We ran vdW-DF2 on a sheet of Cu2SO4 in Fddd (2-layer-thick film) and found that its directionally averaged hole effective mass (harmonic mean) is 2.526 mₑ.
When D022 Al3Ta is calculated with DFT-PBE, the DOS within ~0.2 eV of EF is 0.164 states/eV per atom and the ⟨vF⟩ is 3.468 10⁵ m/s.
We ran DFT-PBE on a (100) film of WP (~9 Å thick, outermost P replaced by N) and found that its mean nearest-neighbor separation is 2.230 Å, its distance between the outermost atomic planes is 7.708 Å and its distance from a substituted site to the nearest host atom in the film is 1.941 Å.
When Sn2GeW3O15 in Cm is calculated with DFT-PBEsol, the enthalpy of formation is -1.8 eV/atom.
We ran DFT (LDA) on MoTaN2 in P-3m1 and found that its DOS within ~0.2 eV of EF is 0.384 states/eV per atom and its ⟨vF⟩ is 6.291 10⁵ m/s.
When a sheet of CuSbPCl in P3m1 (3-layer-thick film) is calculated with PBE+D3(BJ), the cleaving energy is 0.9 J m⁻².
When the point defect I_S (next to 1 Nb, 1 Ta and 1 W) in a sheet of W2NbTaS8 (1-in-24 replacement) is calculated with DFT-PBE, the unit cell dimension a is 6.571 Å, the unit cell dimension b is 11.41 Å, the distance between the outermost atomic planes is 3.692 Å, the avg. dopant–NN distance (3 neighbors) is 2.840 Å and the relative change in area per atom is 0.634 %.
When ReHfSi in P-62m is calculated with DFT-PBEsol, the DOS within ~0.2 eV of EF is 0.262 states/eV per atom.
When the point defect S_Se (next to 2 Hf and 1 Sn) in SnHfSe4 in P2/m (1-in-16 replacement) is calculated with rev-vdW-DF2, the DOS within ~0.4 eV of EF is 0.220 states/eV per atom.
We ran PET-OMAD-S (machine-learned potential) on NbW2 in I4/mmm and found that its enthalpy of formation is 0.0 eV/atom.
We ran PET-MAD-S 1.6 (machine-learned potential) on LaTh3Zn2 in Fmm2 and found that its cell volume per atom is 27 A^3/atom.
When the point defect Sb_Bi in BiNa3Se4 in I-43m (1-in-4 replacement) is calculated with HSE06+D3(BJ), the computed largest spacing between adjacent energy levels near the Fermi level is 1.173 eV and the computed energy of the lowest unoccupied state relative to the highest occupied state is 1.000 eV.
When the point defect V_Pt^{0} (site 2 of 4) in Pt4S3Se5 in P3m1 (36-atom host supercell, chemical potentials taken from the elemental phases) is calculated with SevenNet-0 (machine-learned potential) (remark: doubtful: it includes the strain energy of another functional's geometry), the formation energy E_f is 2.0 eV.
When the (010) surface of M'-TaYO4 in P2/c (film 11.1 angstroms in thickness) is calculated with PBE0@PBE, the computed min. direct gap is 6.879 eV. As measured, bulk TaYO4 (C2/c) has a band gap of 5.0 eV (transmittance).
We ran PBE0@PBE on the point defect Ga_Al^{0} (site 1 of 2) in Al3GaN4 in P-42m (biaxially strained by -3% in the (001) plane, cell of 32 atoms) and found that its computed largest spacing between adjacent energy levels near the Fermi level is 5.047 eV and its computed energy of the lowest unoccupied state relative to the highest occupied state is 5.047 eV. In experiments on Al0.75Ga0.25N (alloy, wurtzite, P63mc), the band gap is 5.25 eV (film, 300 K, deep-UV photoluminescence).
When Mg substituting for Al in delafossite CuAlO2 in R-3m (under +0.8% of biaxial strain in the (0001) plane, 1 in 7) is calculated with DFT-PBEsol, the computed largest spacing between adjacent energy levels near the Fermi level is 2.093 eV and the computed energy of the lowest unoccupied state relative to the highest occupied state is 0.000 eV.
We ran DFT-PBE on the point defect F_O (site 1 of 2) in MgSb2O6 in P42/mnm (1-in-24 replacement) and found that its computed largest spacing between adjacent energy levels near the Fermi level is 0.949 eV and its computed energy of the lowest unoccupied state relative to the highest occupied state is 0.000 eV. As measured, undoped MgSb2O6 (P42/mnm) has an optical gap of 4.3 eV (powder, optical).
When Pb2RbAsBr2 in P-6m2 is calculated with HSEsol, the computed VBM–CBM gap is 0.4 eV.
We ran DFT-PBE on a vanadium dopant on a Zr site in PtZrSi in F-43m (1-in-8 replacement) and found that its unit cell dimension a is 6.096 Å, its avg. dopant–NN distance (4 neighbors) is 2.546 Å and its volume change per atom is -1.649 %.
We ran DFT-r2SCAN on AlGa3As4 in P3m1 and found that its cell volume per atom is 23 A^3/atom.
When Zn substituting for Al in YIrAl in Imma (25% Zn) is calculated with DFT-PBE, the DOS within ~0.4 eV of EF is 0.608 states/eV per atom.
We ran DFT-HSE06 on a sheet of SnPbS3 (remark: doubtful) and found that its EA is 6.6 eV.
We ran rev-vdW-DF2 on MoWSe2Te2 in Cm and found that its CBM effective mass is 0.51 mₑ.
When the (11-20) surface of AlGaIn2Sb4 in R3m (film 4.6 angstroms in thickness) is calculated with DFT-PBE, the ionization potential (IP) is 4.9 eV.
When ZnAuTiHf3 in Cm is calculated with DFT-PBEsol, the DOS within ~0.4 eV of EF is 0.645 states/eV per atom and the E_mix (ref. Hf4AuZn and Ti4AuZn, both C2/m) is 6.544 meV per atom.
We ran PET-OMat-S (machine-learned potential) on a neutral Co-on-Al antisite in CoAl in R-3m (32-atom cell, Co-rich) and found that its formation energy E_f is 0.0 eV.
When 1T-SnSe2 in P-3m1 is calculated with HSE06@PBE, the computed min. direct gap is 1.465 eV. When it is measured, the smallest direct gap is 1.62 eV (optical measurement).
We ran PET-OMat-S (machine-learned potential) on the (11-20) surface of BeGeAs2 in R3m (7.7 Å film) and found that its surface formation energy is 0.7 J m⁻².
We ran RPBE on ReIrLi2O6 in R3 and found that its computed energy of the lowest unoccupied state relative to the highest occupied state is 0.174 eV.
We ran DFT-PBEsol on the (100) surface of Sr2ZrTiO6 in I4/m (5.6 Å film) and found that its surface formation energy is 1.0 J m⁻².
We ran DFT-PBE on RuTiO4 in P-421m and found that its cell volume per atom is 11 A^3/atom.
We ran DFT-HSE06 on a sheet of BiSb3Se4Te2 and found that its EA is 4.7 eV.